Task: estimate the PBEsol result for rhombohedral MgCuGaAl<sub>3</sub>O<sub>8</sub> [R3m] (remark: doubtful).
Answer: near-Fermi-level density of states (DOS, window half-width ≈ 0.4 eV) 0.238 states/eV per atom and spin polarisation near the Fermi level -76.05 %

Q: What does PBEsol give for tetragonal ZrWTe<sub>8</sub> [P422] (+2.4% axial strain along [110] at fixed cross-section)?
A: The near-Fermi-level density of states (DOS, window half-width ≈ 0.2 eV) is 0.298 states/eV per atom, the energy relative to the unstrained structure is 3.898 meV/atom and the longitudinal stress in uniaxial tension (+) or compression (−) is 1.740 GPa.

Task: estimate the HSE06 result for rutile tin(IV) oxide [P4<sub>2</sub>/mnm].
Answer: computed lowest direct bandgap 2.651 eV
In experiments on SnO2 (P42/mnm), the band gap is 3.5 eV (rutile).

Q: What does LDA give for orthorhombic MoZrS<sub>4</sub> [Cmmm]?
A: The near-Fermi-level density of states (DOS, window half-width ≈ 0.2 eV) is 0.765 states/eV per atom.

Q: What does PET-OMat-S (machine-learned potential) give for akimotoite (magnesium metasilicate) [R-3] (under biaxial strain of +1.5% in the (0001) plane)?
A: The atomic volume is 9.3 Å3/atom.
Experiment gives unstrained MgSiO3 (R-3) a volume of 8.75 Å³/atom (diffraction).

Task: estimate the PBEsol result for monoclinic IrRuNi<sub>2</sub>Si<sub>4</sub> [Pm].
Answer: average Ru-site bond length (10 nearest neighbors) 2.591 Å

Task: estimate the r2SCAN result for Sn3Si5 [Cmm2] (on the lattice of Ge3Si5).
Answer: near-Fermi-level density of states (DOS, window half-width ≈ 0.2 eV) 0.027 states/eV per atom

Q: What does MACE-MPA-0 (machine-learned potential) give for HfZrNb2N4 [Pmm2]?
A: The atomic volume is 11.3 Å3/atom.

Task: estimate the PBE result for trigonal Bi<sub>2</sub>Te [P-3m1] (under biaxial strain of -0.75% in the (0001) plane).
Answer: lattice constant a 4.404 Å, cell parameter along the c axis 25.19 Å, ρ<sub>calc</sub> 8.565 g/cm^3, mean NN distance 3.136 Å, shortest bond length from Bi to its first coordination sphere 3.096 Å and longest Bi bond length in the first coordination shell 3.477 Å

Q: What does r2SCAN give for orthorhombic Ag<sub>2</sub>FeMn<sub>3</sub>O<sub>8</sub> [Pmc2<sub>1</sub>]?
A: The net magnetic moment μ is 1.07 μB per atom.

Q: What does PBE give for trigonal PbMn<sub>5</sub>SeTe<sub>5</sub> [P3m1] (remark: doubtful)?
A: The near-Fermi-level density of states (DOS, window half-width ≈ 0.4 eV) is 0.335 states/eV per atom and the spin polarisation near the Fermi level is -27.84 %.

Q: What does LDA give for tetragonal Li<sub>2</sub>VSe<sub>2</sub> [P-4m2] (FM ordering)?
A: The near-Fermi-level density of states (DOS, window half-width ≈ 0.4 eV) is 0.515 states/eV per atom, the spin polarisation near the Fermi level is 65.06 % and the maximum local spin moment is 2.164 μB.